Simulation summary

When gallium(III) arsenide (-1.5% (001) biaxial strain) is calculated with DFT (r2SCAN), the average volume per atom is 22.3 Å³/atom. When unstrained GaAs (F-43m) is measured, the volume is 22.59 Å³/atom (diffraction).
We ran DFT-LDA on SnSi2O6 (C222) (at 12 GPa) and found that its average volume per atom is 10.5 Å³/atom.
When Cs2MgAsI (Ima2) is calculated with PET-OMat-S (machine-learned potential), the incompressibility is 6 GPa.
We ran DFT (PBE) on Ti$_3$Co$_3$SiGe$_2$ (P-6) and found that its average DOS within approximately ±0.4 eV of the Fermi level is 0.772 states/eV per atom, its spin polarization near E$_F$ is 3.06 % and its maximum local spin moment is 0.180 Bohr magnetons.
We ran DFT (PBEsol) on silicon carbide (P6$_3$/mmc) and found that its average volume per atom is 8.4 Å³/atom. Measurements on SiC (R3m) find a volume of 10.36 Å³/atom (diffraction).
We ran PET-OMAD-S (machine-learned potential) on In2Ga3AuAs6 (P3m1) and found that its G$_{Hill}$ is 19.24 GPa, its Young's modulus (Voigt–Reuss–Hill average) is 52.24 GPa, its elastic stiffness constant C$_{11}$ is 93.40 GPa, its elastic stiffness constant C$_{12}$ is 42.53 GPa, its elastic stiffness constant C$_{13}$ is 43.80 GPa and its elastic stiffness constant C$_{33}$ is 105.8 GPa.
We ran RPBE on magnesium zinc selenide (MgZn$_2$Se$_3$) (Imm2) (remark: doubtful: it includes the strain energy of another functional's geometry) and found that its E$_f$ is -0.81 eV/atom.
When Al$_2$In$_2$BiAs$_2$Sb (Pmm2) is calculated with PET-OMAD-S (machine-learned potential), the G$_{Hill}$ is 21.99 GPa and the Young's modulus (Voigt–Reuss–Hill average) is 57.46 GPa.
We ran WC on the Pd-Au compound Pd$_2$Au$_3$ (P4/mmm) (remark: doubtful) and found that its average DOS within approximately ±0.2 eV of the Fermi level is 0.461 states/eV per atom.
We ran PBE+D3(BJ) on CdI2-type titanium ditelluride (+3% (0001) biaxial strain) and found that its average DOS within approximately ±0.2 eV of the Fermi level is 0.478 states/eV per atom, its mean Fermi speed is 3.958 10⁵ m/s, its strain energy is 13.35 meV atom⁻¹ and its mean in-plane stress σ$_∥$ (positive = tensile) is 2.672 GPa.
When the Fe-Co-Pt-Ni compound FeCo$_3$PtNi$_3$ (P4mm) is calculated with PW91, the average DOS within approximately ±0.2 eV of the Fermi level is 1.035 states/eV per atom, the spin polarization near E$_F$ is -65.03 % and the maximum local spin moment is 2.756 Bohr magnetons.
We ran DFT (PBE) on a two-dimensional crystal of GeSb$_2$SeTe$_3$ (remark: doubtful) and found that its electron affinity χ is 5.16 eV.
We ran DFT (PBEsol) on PbSnSSe (R3m) (+0.8% (0001) biaxial strain) and found that its cell parameter a is 4.221 Å, its lattice parameter c is 20.33 Å, its ρ is 6.939 g/cc, its average nearest-neighbour interatomic distance is 2.932 Å, its shortest Se–neighbor distance in the first coordination shell is 2.977 Å and its maximum first-shell bond length around selenium is 3.041 Å.
When GeSc$_4$Te$_7$ (P-3m1) is calculated with DFT-LDA, the m$_e$* is 0.60 m_e.
We ran SevenNet-l3i5 (machine-learned potential) on Ca$_2$SiCO$_6$ (R32) and found that its G$_{Hill}$ is 29.36 GPa, its Young's modulus (Voigt–Reuss–Hill average) is 76.76 GPa, its elastic stiffness constant C$_{11}$ is 139.0 GPa, its elastic stiffness constant C$_{12}$ is 57.11 GPa, its elastic stiffness constant C$_{13}$ is 41.45 GPa and its elastic stiffness constant C$_{33}$ is 74.74 GPa.
When titanium monoxide (Pm-3m) is calculated with DFT (PBEsol), the average volume per atom is 10.9 Å³/atom. Measurements on TiO (Fm-3m) find a volume of 9.89 Å³/atom (diffraction).
We ran PET-OMat-S (machine-learned potential) on Mn3SeO6 (R3) and found that its G$_{Hill}$ is 49.86 GPa, its Young's modulus (Voigt–Reuss–Hill average) is 126.7 GPa, its elastic stiffness constant C$_{11}$ is 175.7 GPa, its elastic stiffness constant C$_{12}$ is 67.56 GPa, its elastic stiffness constant C$_{13}$ is 51.35 GPa and its elastic stiffness constant C$_{33}$ is 144.6 GPa.
We ran DFT (PBEsol) on iron cobalt nickel boride (Fe$_2$CoNi$_3$B$_6$) (Amm2) and found that its calculated band gap E$_g$ is 0.00 eV.
When tantalum hafnium nitride (Ta$_3$Hf$_2$N$_5$) (Amm2) is calculated with DFT-LDA, the E$_f$ is -1.59 eV/atom.
When manganese chromium phosphide (MnCrP$_8$) (C2) is calculated with AM05, the average DOS within approximately ±0.2 eV of the Fermi level is 0.322 states/eV per atom, the spin polarization near E$_F$ is 45.15 % and the maximum local spin moment is 0.793 Bohr magnetons.
We ran DFT (PBEsol) on MnFePd2 (I-4m2) (on the lattice of MnFeNi2) and found that its net magnetic moment μ is 1.66 μB per atom.
When Co6CuSn4 (R-3m) is calculated with DFT (PBE), the net magnetic moment μ is 0.00 μB per atom.
When Au2WS4 (P-42m) is calculated with PBE+D3(BJ), the calculated smallest direct gap is 0.944 eV.
We ran DFT (PBE) on Pd2SeTe (P-6m2) (+2% biaxial strain in the (11-20) plane) and found that its calculated band gap E$_g$ is 0.00 eV.
We ran MACE-MPA-0 (machine-learned potential) on the In-Au-Pd-Sn compound InAuPdSn (P3m1) (remark: without LO-TO splitting) and found that its highest-frequency Γ mode without LO–TO splitting is 168 1/cm.
We ran revPBE on CrN (I4/mmm) (-2.4% uniaxial strain along [110]) (remark: doubtful: it includes the strain energy of another functional's geometry) and found that its strain energy is 14.73 meV atom⁻¹.
We ran DFT (PBE) on PtPdNi2Si4 (Pm) and found that its average DOS within approximately ±0.2 eV of the Fermi level is 0.242 states/eV per atom.
We ran HSE06@PBE on BAl$_5$N$_5$P (P3m1) (+0.8% [0001] uniaxial strain) and found that its calculated smallest direct gap is 2.355 eV.
When BaSrRu2O6 (Imm2) (-2% biaxial strain in the (001) plane) is calculated with hybrid DFT (HSE06), the maximum local spin moment is 1.078 Bohr magnetons.
When cesium bismuth selenide (Cs$_3$Bi$_7$Se$_{12}$) (Cm) is calculated with DFT (PBEsol), the shortest Se–neighbor distance in the first coordination shell is 2.787 Å and the maximum first-shell bond length around selenium is 3.182 Å.
When ZrSSe (C2/m) (+1.5% strain along [010], no Poisson relaxation) is calculated with HSE06@PBE, the calculated smallest direct gap is 1.394 eV.
We ran DFT (r2SCAN) on the Co-Ga-Al compound CoGaAl (F-43m) and found that its average DOS within approximately ±0.2 eV of the Fermi level is 0.634 states/eV per atom, its mean Fermi speed is 5.755 10⁵ m/s, its G$_{Hill}$ is 50.13 GPa, its Young's modulus (Voigt–Reuss–Hill average) is 133.3 GPa, its elastic stiffness constant C$_{11}$ is 195.0 GPa and its elastic stiffness constant C$_{12}$ is 98.41 GPa.